Formula & Symmetry & System & Functional & Remark & Result & observed \\
\hline
AgBi$_2$F$_8$ & C2/m, no. 12 & (110) slab, 10.5 Å slab & DFT (LDA) & - & near-Fermi-level density of states (DOS, window half-width ≈ 0.2 eV) 0.279 states/eV per atom & - \\
La4Zn3Ga & R-3m & (11-20) surface, 7.8 Å film & HISS & - & near-Fermi-level density of states (DOS, window half-width ≈ 0.2 eV) 0.566 states/eV per atom & - \\
Mg$_3$La$_3$Au$_2$In & P-62m, no. 189 & (10-10) slab, 19.6 Å slab & HISS & - & near-Fermi-level density of states (DOS, window half-width ≈ 0.2 eV) 0.624 states/eV per atom & - \\
Ta$_8$Ru & I4/mmm, no. 139 & (100) slab, 9.7 Å slab & HISS & - & near-Fermi-level density of states (DOS, window half-width ≈ 0.2 eV) 0.545 states/eV per atom & - \\
Sc2ZrGa2 & P4/mbm & (101) surface, 12.3 Å film & DFT (LDA) & doubtful: the cells may differ in a second way, such as a distortion that only some of them made, so their differences needn't come from the stated change & near-Fermi-level density of states (DOS, window half-width ≈ 0.2 eV) 1.130 states/eV per atom & - \\
Mg$_3$ZrCu$_4$ & R-3m, no. 166 & (10-10) slab, 5.1 Å slab & DFT-PBEsol & doubtful: the cells may differ in a second way, such as a distortion that only some of them made, so their differences needn't come from the stated change & near-Fermi-level density of states (DOS, window half-width ≈ 0.2 eV) 0.621 states/eV per atom & - \\
rock-salt InAs & - & (110) slab, 12.0 Å slab & r2SCAN+SOC & - & near-Fermi-level density of states (DOS, window half-width ≈ 0.2 eV) 0.467 states/eV per atom & - \\
LuCuAl & P-62m, no. 189 & - & r2SCAN+SOC & doubtful & near-Fermi-level density of states (DOS, window half-width ≈ 0.2 eV) 0.414 states/eV per atom & - \\
BaCd & Pm-3m, no. 221 & (110) slab, 11.7 Å slab & DFT-PBEsol & - & near-Fermi-level density of states (DOS, window half-width ≈ 0.2 eV) 0.880 states/eV per atom & - \\
Pt$_2$Pd$_3$Cu & P4/mmm, no. 123 & (110) slab, 3.9 Å slab & vdW-DF3-opt2 & doubtful & near-Fermi-level density of states (DOS, window half-width ≈ 0.2 eV) 1.528 states/eV per atom & - \\
Hf$_2$AlC MAX phase & - & - & hybrid DFT (HSE06) & - & near-Fermi-level density of states (DOS, window half-width ≈ 0.2 eV) 0.238 states/eV per atom & - \\
Mo$_2$CoB$_2$ & - & thin (100)-oriented layer, roughly 11 angstroms thick & DFT (LDA) & - & near-Fermi-level density of states (DOS, window half-width ≈ 0.2 eV) 0.713 states/eV per atom & - \\
MgY$_4$In$_3$ & I4/mmm, no. 139 & (100) slab, 5.2 Å slab & DFT (r2SCAN) & - & near-Fermi-level density of states (DOS, window half-width ≈ 0.2 eV) 1.278 states/eV per atom & - \\
gamma′-Ni3Al & Pm-3m & - & DFT-PBEsol & - & near-Fermi-level density of states (DOS, window half-width ≈ 0.2 eV) 0.889 states/eV per atom; mean Fermi velocity ⟨v$_F$⟩ 2.392 10⁵ m/s; spin polarization around the Fermi energy -38.06 %; maximum local spin moment 0.252 μ_B & ordered moment = 0.075 μB (cubic Cu3Au type (L1_2), for Ni, magnetisation) \\
Rh$_5$CoAl$_4$ & - & thin (110)-oriented layer, roughly 8 Å in thickness, outermost Al sites occupied by Cu & DFT-PBEsol & - & near-Fermi-level density of states (DOS, window half-width ≈ 0.2 eV) 0.875 states/eV per atom; spin polarization around the Fermi energy -14.28 %; maximum local spin moment 2.132 μ_B & - \\
La$_5$ScZn$_4$ & - & thin (110)-oriented layer, roughly 8 Å in thickness, outermost Zn sites occupied by Hg & hybrid DFT (HSE06) & - & near-Fermi-level density of states (DOS, window half-width ≈ 0.2 eV) 0.737 states/eV per atom & - \\
FePt$_8$ & - & thin (100)-oriented layer, ~8 Å thick ({110} of the parent cubic lattice), outermost Pt replaced by Pd & DFT (r2SCAN) & - & near-Fermi-level density of states (DOS, window half-width ≈ 0.2 eV) 0.923 states/eV per atom; spin polarization around the Fermi energy -22.83 %; maximum local spin moment 3.515 μ_B & - \\
Mo$_4$BSi & P4/mcc, no. 124 & (110) slab, 8.1 Å slab & r2SCAN+SOC & - & near-Fermi-level density of states (DOS, window half-width ≈ 0.2 eV) 0.778 states/eV per atom & - \\
TiNb3Ga2 & - & (010) film, about 13 Å thick (on the ordered crystal's own axes), with In for the outermost Ga & DFT (LDA) & - & near-Fermi-level density of states (DOS, window half-width ≈ 0.2 eV) 0.965 states/eV per atom & - \\
Mg$_2$Pd$_3$Sb & - & thin (11-20)-oriented layer, ~9 Å thick, indexed on the ordered crystal's axes & vdW-DF2 & - & near-Fermi-level density of states (DOS, window half-width ≈ 0.2 eV) 0.358 states/eV per atom & - \\
In2AlAs3 & P-3m1 & (10-10) surface, 10.2 Å film & DFT-PBEsol & - & near-Fermi-level density of states (DOS, window half-width ≈ 0.2 eV) 0.407 states/eV per atom & - \\
Zr$_4$NiBi$_2$ & I4/mcm, no. 140 & (101) slab, 11.5 Å slab & hybrid DFT (HSE06) & - & near-Fermi-level density of states (DOS, window half-width ≈ 0.2 eV) 0.592 states/eV per atom & - \\
NiAgCu2In2 & P3m1 & - & DFT-PBEsol & - & near-Fermi-level density of states (DOS, window half-width ≈ 0.2 eV) 0.301 states/eV per atom; G$_{VRH}$ 39.48 GPa; isotropic Young's modulus in the Voigt–Reuss–Hill (VRH) scheme 107.0 GPa; elastic tensor component C$_{11}$ 201.8 GPa; elastic tensor component C$_{12}$ 109.2 GPa; elastic tensor component C$_{13}$ 66.32 GPa & - \\
Au$_2$Ag$_3$ & R-3m, no. 166 & (10-11) slab, 9.9 Å slab & r2SCAN+SOC & - & near-Fermi-level density of states (DOS, window half-width ≈ 0.2 eV) 0.301 states/eV per atom & - \\
Ti$_4$CrAlN$_2$ & P-6m2, no. 187 & (11-20) slab, 7.3 Å slab & DFT-PBEsol & - & near-Fermi-level density of states (DOS, window half-width ≈ 0.2 eV) 0.869 states/eV per atom; maximum local spin moment 0.000 μ_B & - \\
La$_6$GaSb$_2$ & - & thin (10-10)-oriented layer, thickness ≈ 15 Å, indices referred to the ordered cell, Lu substituted for the outermost La & DFT-PBEsol & - & near-Fermi-level density of states (DOS, window half-width ≈ 0.2 eV) 1.404 states/eV per atom & - \\
CrPd$_2$Au$_6$ & C2/m, no. 12 & - & TM & not the ground state & near-Fermi-level density of states (DOS, window half-width ≈ 0.2 eV) 0.468 states/eV per atom; spin polarization around the Fermi energy 27.80 %; maximum local spin moment 3.547 μ_B & - \\
TiTaGe & I4/mmm & - & r2SCAN+SOC & - & near-Fermi-level density of states (DOS, window half-width ≈ 0.2 eV) 0.526 states/eV per atom & - \\
GdCu$_2$Ge$_2$ & I4/mmm, no. 139 & (100) slab, 8.1 Å slab & DFT-PBEsol & - & near-Fermi-level density of states (DOS, window half-width ≈ 0.2 eV) 0.741 states/eV per atom; spin polarization around the Fermi energy -22.91 %; maximum local spin moment 7.014 μ_B & - \\
Ti$_5$Ru$_4$Ga & P4/mmm, no. 123 & (110) slab, 8.7 Å slab & mBEEF & - & near-Fermi-level density of states (DOS, window half-width ≈ 0.2 eV) 0.714 states/eV per atom & - \\
BaRh$_2$In & R-3m, no. 166 & (11-20) slab, 9.2 Å slab & DFT-PBEsol & - & near-Fermi-level density of states (DOS, window half-width ≈ 0.2 eV) 0.679 states/eV per atom & - \\
MgAu$_6$Zn$_5$ & Immm, no. 71 & (001) slab, 19.7 Å slab & HISS & - & near-Fermi-level density of states (DOS, window half-width ≈ 0.2 eV) 0.229 states/eV per atom & - \\